Simulation summary

We ran PBE on As3In4N (P-43m, No. 215) and found that its DOS within ~0.2 eV of E_F is 0.099 states/eV per atom. When A7 Sb (under +2.25% shear between [0001] and [1-100]) is calculated with r2SCAN (remark: doubtful: the k-mesh, or the interpolation on it, may be too coarse), the DOS within ~0.2 eV of E_F is 0.059 states/eV per atom. We ran PBE+D3(BJ) on AsGa (P6_3/mmc, No. 194) and found that its DOS within ~0.2 eV of E_F is 0.418 states/eV per atom, its average v_F is 8.903 10⁵ m/s and its energy relative to wurtzite is 274.0 meV atom⁻¹. When CHfMo2N2 (P3m1, No. 156) is calculated with PBEsol, the DOS within ~0.2 eV of E_F is 0.469 states/eV per atom. When GeSi4C (Imm2) is calculated with PBE, the DOS within ~0.2 eV of E_F is 0.068 states/eV per atom. We ran PBE on body-centered cubic V and found that its DOS within ~0.2 eV of E_F is 1.795 states/eV per atom, its average v_F is 3.904 10⁵ m/s, its shear modulus (VRH average) is 36.40 GPa, its polycrystalline Young's modulus (Hill) is 102.4 GPa, its C11 is 270.5 GPa and its C12 is 139.0 GPa. Experiment gives it a shear modulus of 46.4 GPa, a Young's modulus of 128 GPa (293 K), a C11 of 228 GPa (single crystal, 300 K) and a C12 of 118.7 GPa (cubic, single crystal, 300 K). We ran LDA (VWN) on MnCo2Au (Pmm2) and found that its DOS within ~0.2 eV of E_F is 0.931 states/eV per atom, its average v_F is 2.295 10⁵ m/s, its spin polarisation of the electronic states near the Fermi level is -63.65 % and its maximum site-projected spin moment is 3.291 Bohr magnetons. When HfSi3C2Ge2 (P3m1) is calculated with LDA, the DOS within ~0.2 eV of E_F is 0.336 states/eV per atom. We ran optB88-vdW on TaMoS4 (P-6m2) (-3.6% biaxial strain in the (0001) plane, other dimensions held) and found that its DOS within ~0.2 eV of E_F is 0.391 states/eV per atom. We ran LDA on MgTl3 (P6_3/mmc, No. 194) (ε = +3% along [11-20], all other strain components zero) (remark: doubtful) and found that its DOS within ~0.2 eV of E_F is 0.442 states/eV per atom. When AsNb4P3 (C2, No. 5) (+0.75% (010) biaxial strain) is calculated with r2SCAN (remark: doubtful), the DOS within ~0.2 eV of E_F is 0.102 states/eV per atom. We ran LDA on AlAs2Ga3N2 (Cmm2, No. 35) (-1% (001) biaxial strain) and found that its DOS within ~0.2 eV of E_F is 0.150 states/eV per atom.